Simulation summary

[MACE-MPA-0 (machine-learned potential)] tetragonal Ag2SiTe4Zn (I-42m) (remark: without LO-TO splitting): top zone-centre optical mode = 299 cm^-1
[r2SCAN meta-GGA] LaSn2 (P-3m1): E_f = -0.6 eV per atom
[r2SCAN meta-GGA] trigonal AgF6HfRb (P312): E_f = -3.2 eV per atom
[MS0] orthorhombic AgScSe3Sr (Cmcm): E_f = -1.5 eV per atom
[EAM (force field)] orthorhombic AlCu (Cmme): volume per atom = 15 Å3/atom [experiment: AlCu (C2/m): volume = 14.03 Å³/atom (diffraction)]
[PET-OMAD-S (machine-learned potential)] cubic Ca3MgO (Pm-3m): shear modulus (VRH average) = 20.60 GPa, isotropic Young's modulus in the Voigt–Reuss–Hill (VRH) scheme = 53.42 GPa, elastic stiffness constant C11 = 54.48 GPa, elastic stiffness constant C12 = 38.36 GPa, elastic stiffness constant C44 = 37.84 GPa, νH = 0.296
[MS0] rhombohedral ordered GaP0.125As0.375Sb0.5 (R3m) (remark: doubtful: it includes the strain energy of another functional's geometry): E_f = -0.2 eV per atom
[EAM (force field)] NiCu (Pm-3m): volume per atom = 12 Å3/atom
[SevenNet-l3i5 (machine-learned potential)] Hf4N2AsSb (P-6m2) (remark: doubtful: it relaxed to a cell whose proportions differ from the given one's by over 8%): elastic stiffness constant C44 = 50.03 GPa, νH = 0.360, aggregate compressional wave velocity VP = 4.414 km/s, transverse acoustic velocity vT in polycrystalline form = 2.064 km/s, Debye temperature derived from elastic moduli = 274.3 K
[SOGGA11] CaSnSeO6 (P312): hole conductivity effective mass (directional harmonic mean) = 4.390 m_0
[DFT (PBEsol)] rhombohedral BaCu2Mg (R-3m): incompressibility = 40 GPa
[HSE06 hybrid DFT] trigonal C3MoZr2 (P3m1): incompressibility = 184 GPa
[PET-OMat-S (machine-learned potential)] In5AlN4As2 (P3m1) (remark: without LO-TO splitting): top zone-centre optical mode = 517 cm^-1
[Hartree-Fock] rhombohedral potassium hexafluoroiridate(V) (KIrF6) (R-3m): highest spin magnetic moment among all atomic sites = 1.383 Bohr magnetons
[DFT (PBEsol)] monoclinic Al3As4Ga2InSb2 (Cm): volume per atom = 26 Å3/atom
[r2SCAN+rVV10] Ge2MnSe4 (R-3m): density of electronic states g(E) within roughly 0.2 eV on either side of the Fermi level = 0.381 states/eV per atom, highest spin magnetic moment among all atomic sites = 3.920 Bohr magnetons